First-principles data

compound	space group	system	method	volume [Å³ per atom]	experimental value
zinc telluride	-	-0.5% isotropic strain within the (001) plane	PET-MAD-S 1.6 (machine-learned potential)	28.4	unstrained ZnTe (F-43m): volume 28.22 Å³/atom (diffraction)
ordered Sn<sub>0.125</sub>Ge<sub>0.625</sub>Si<sub>0.25</sub>	P3m1, no. 156	-	DFT (PBEsol)	23.4	-
Co<sub>3</sub>Ge	Pm-3m, no. 221	-	OFR2	10.9	-
PbMgSSe	C2/m	-	SevenNet-0 (machine-learned potential)	23.8	-